Computed values

| crystal | symmetry | system | method | remark | result | experiment |
|---|---|---|---|---|---|---|
| 2H-tungsten diselenide | - | - | optB88-vdW | - | lowest optical phonon at the zone centre (negative if imaginary) 19.83 cm⁻¹ | - |
| MoN | P63/mmc | -1.6% biaxial strain in the (0001) plane | DFT (PBEsol) | - | volume 9.6 Å³ per atom | unstrained MoN (P63mc): volume 10.01 Å³/atom (diffraction) |
| WAsBr | P-6m2 | - | rev-vdW-DF2 | - | density 9.443 g/cm³; mean distance to the nearest neighbour 2.640 Å; lattice constant a 3.148 Å; lattice constant c 13.88 Å; mean distance from the W site to its 6 nearest neighbours 2.640 Å | - |
| WZrS3Se | P3m1 | - | DFT (PBE) | - | density of states within about 0.2 eV of the Fermi level 0.285 states/eV per atom | - |
| Zr3Mn8Si | P3m1 | -1.2% [0001] uniaxial strain | DFT (PBEsol) | - | volume 13.0 Å³ per atom | - |
| NbW6 | Fmmm | -0.5% [001] uniaxial strain | GFN1-xTB (tight binding) | - | energy relative to the unstrained cell 0.438 meV/atom; uniaxial stress, positive in tension -1.835 GPa | - |
| Sc3GaO6 | R3 | pressure: 12 GPa | PBE0 | - | calculated smallest direct gap 7.409 eV | - |
| ordered InGa0.5Al0.5O3 | P-6m2 | +3% [0001] uniaxial strain | MACE-MPA-0 (machine-learned potential) | - | energy relative to the unstrained cell 6.569 meV/atom; uniaxial stress, positive in tension 6.033 GPa | - |
| LiAgSe | P4/nmm | +2% biaxial (001) strain at constant perpendicular cell length | PBE0 | - | calculated band gap 1.87 eV | - |
| ordered PdGe0.25Si0.75 | Pm | (001)-plane biaxial strain: +1.2% | PET-OMat-S (machine-learned potential) | - | energy relative to the unstrained cell 2.396 meV/atom; mean in-plane stress, positive in tension 2.011 GPa | - |
| delafossite silver aluminate | R-3m | - | DFT (PBE) | - | volume 11.4 Å³ per atom | AgAlO2 (P63/mmc): volume 11.09 Å³/atom (diffraction) |
| corundum-type gallium oxide | - | - | DFT-LDA | - | volume 9.7 Å³ per atom | Ga2O3 (C2/m): volume 10.44 Å³/atom (273 K, diffraction) |
| GaAlSe3 | Cm | - | MACE-MPA-0 (machine-learned potential) | - | shear modulus (Hill average) 15.95 GPa; Young's modulus (Hill average) 41.91 GPa; Poisson's ratio (Hill average) 0.313; longitudinal speed of sound in a polycrystal 3.509 km/s; transverse speed of sound in a polycrystal 1.830 km/s; elastic Debye temperature 213.6 K | - |
| CoNi3GeSi3 | Pm | - | DFT (PBE) | - | density 6.526 g/cm³; mean distance to the nearest neighbour 2.297 Å; lattice constant a 5.296 Å; lattice constant b 3.256 Å; lattice constant c 5.783 Å; β of the conventional cell 90.11 ° | - |
| Ti6AlSiC4 | P-6m2 | (0001)-plane biaxial strain: -0.75% | DFT (PBEsol) | - | strain normal to the (0001) plane 0.414 % | - |
| VWS2Se2 | - | free-standing 2D crystal | r2SCAN meta-GGA | - | density of states within about 0.2 eV of the Fermi level 0.486 states/eV per atom | - |
| 4H-silicon carbide | - | (0001)-plane biaxial strain: +2% | WC | - | calculated smallest direct gap 3.212 eV | unstrained SiC (cubic, F-43m): smallest direct gap 6.0 eV (300 K) |
| Ca2LaRuO6 | R-3 | - | r2SCAN meta-GGA | not the ground state; doubtful | hole mass (harmonic mean over directions) 2.571 m_e | - |
| NaMoSO | R3m | - | r2SCAN+D3(BJ)-ATM | - | density of states within about 0.2 eV of the Fermi level 0.388 states/eV per atom; mean Fermi velocity 4.722 10⁵ m/s | - |
| cubic cesium germanium chloride | - | - | r2SCAN meta-GGA | - | elastic constant C44 13.28 GPa; Poisson's ratio (Hill average) 0.266; longitudinal speed of sound in a polycrystal 3.893 km/s; transverse speed of sound in a polycrystal 2.197 km/s; elastic Debye temperature 236.3 K | - |
| Al4N3P | Pm | (001)-plane biaxial strain: +1% | HSE06@PBE | - | calculated band gap 1.41 eV | - |
| TaWMoP3 | P-6 | - | DFT (PBEsol) | - | lattice constant a 5.621 Å; lattice constant c 3.208 Å; density 10.47 g/cm³; mean distance to the nearest neighbour 2.458 Å | - |
| LaYIn2O6 | P3m1 | pressure: 9 GPa | r2SCAN meta-GGA | - | volume 12.8 Å³ per atom | - |
| Cu3In2AlO6 | C2/m | +4.5% uniaxial strain along [001], other dimensions held | PBEsol+D3 | - | energy relative to the unstrained cell 19.25 meV/atom; uniaxial stress, positive in tension 10.79 GPa | - |